With r2SCAN+U, with Eu²⁺ and U = 5 eV, we obtain for EuB2O3F2 [Pmn2_1] a r2SCAN+U energy of the lowest unoccupied 4f state of 13.4 eV and a position of the highest occupied 4f level (r2SCAN+U) of 2.4 eV. Calculations on tavorite-type LiFe(PO4)F with DFT-r2SCAN yield a maximum magnetic moment on an individual atom of 3.98 μ_B, a magnetisation μ0M of 0.00 T and an energy gain of the FM state over the most stable alternative spin configuration of -53 meV per magnetic atom. With r2SCAN+rVV10, we obtain for Au2HfCl4F2 [Fmmm] a computed Eg of 0.88 eV. With DFT-PBEsol, we obtain for delafossite silver aluminate [R-3m] a full-QHA αV/3 at room temperature (PBEsol) of 8.2 ppm/°C and a PBEsol percentage of the other modes' thermal expansion cancelled at room temperature by phonons that stiffen on expansion of 0.0 %. With DFT-r2SCAN, we obtain for Mn6FeIrGe [Pmn2_1] a V/N of 13.7 Å³/atom. Calculations on MnInAlTe4 [I-4] with DFT-r2SCAN yield a magnetic moment per atom of 0.00 Bohr magnetons per atom. With PET-OMATPES, in a cluster expansion on structures that the potential relaxed and DFT didn't, we obtain for Mn2Co4GaP [P4/mmm] (pair: Ga P) an ordering energy from an MLIP-based cluster expansion of 8 meV atom⁻¹. With DFT-HSE06, we obtain for AuNbI6 [C2/m] a computed min. direct gap of 1.05 eV. With DFT-r2SCAN, we obtain for CsSi2BO6 [P1] a formation energy per atom of -2.77 eV per atom. With r2SCAN+rVV10, we obtain for Cs2LiAlP2 [P-4m2] a formation energy per atom of -0.71 eV per atom. With r2SCAN+rVV10, we obtain for CsSnI3 (cesium tin iodide) [Pnma] a bulk modulus of 18 GPa. With DFT-r2SCAN, we obtain for B2 ScMg [Pm-3m] (spin polarisation off) a bulk modulus of 52 GPa. With r2SCAN+U, we obtain for FeSbO4 (iron antimonate) [Pmn2_1] a maximum magnetic moment on an individual atom of 3.84 μ_B, a magnetisation μ0M of 0.00 T and an energy gain of the FM state over the most stable alternative spin configuration of -197.1 meV per magnetic atom. With DFT-r2SCAN, we obtain for Mn3NiSi4 [R3] (no spin) a formation energy per atom of -0.28 eV per atom. Calculations on Na2CrH2F8 [C2/m] with r2SCAN+U yield a V/N of 10.8 Å³/atom. With DFT-HSE06, we obtain for Li2GeO3 (lithium metagermanate) [Cmc2_1] a computed Eg of 5.70 eV. When it is measured, the optical gap is 6.0 eV. With r2SCAN+D4, we obtain for Bi2O3 (bismuth oxide) [C2] a computed Eg of 2.58 eV. Experimentally, Bi2O3 (phase not stated) has a band gap of 2.8 eV (n-type electrode). With DFT-HSE06, we obtain for CdSbS2Cl [Pnma] a computed min. direct gap of 2.48 eV. With DFT-r2SCAN, we obtain for NaBa2LuO2(O2)2 [C2] a V/N of 15.5 Å³/atom. Calculations on Nb3TeSe2Cl3 [Cm] with r2SCAN+rVV10 yield a V/N of 22.1 Å³/atom. Calculations on Y2SiCl2 [R-3m] with DFT-HSE06 yield a computed Eg of 0.33 eV. Calculations on CdMn2Cl6 [Pnnm] with r2SCAN+U yield a V/N of 23.4 Å³/atom. With r2SCAN+rVV10, we obtain for Tl3PS4 (thallium tetrathiophosphate) [P-1] a modulus of rigidity (G) of 9 GPa and an E-modulus of 25 GPa. With an optimally tuned hybrid (PBE-based), we obtain for trigonal yttrium oxysulfide a tuned short-range exact-exchange mixing parameter of 33.5 % and a spatial spread of the Wannier orbital on which the hybrid functional is tuned of 2.14 Å². With r2SCAN+rVV10, we obtain for CrOF [P41212] a V/N of 10.3 Å³/atom. Calculations on V2Mn4BeAl [P4/nmm] with DFT-r2SCAN yield a V/N of 13.0 Å³/atom. With DFT-r2SCAN, we obtain for Ba2CuReO6 [I4mm] a formation energy per atom of -2.25 eV per atom. Calculations on Sr3Ir4Zn8 [I4/mmm] with r2SCAN+rVV10 yield a modulus of rigidity (G) of 29 GPa and an E-modulus of 78 GPa. With r2SCAN+rVV10, we obtain for Cs2ScBr5 [Cmcm] a formation energy per atom of -2.06 eV per atom. Calculations on RbCr2F6 [Fd-3m] with DFT-PBE yield a V/N of 16.2 Å³/atom. With r2SCAN+rVV10, we obtain for BiPdO3 [Cmcm] a V/N of 12.5 Å³/atom. Calculations on UHf2ZrN4 [R-3m] with the Hubbard-I limit (on PBEsol, with multiplets scaled as the lanthanides' are) yield a Hubbard-I f-ion valence of 4 and an energy to transfer an electron from the valence band to the f shell (Hubbard-I) of 0.1 eV.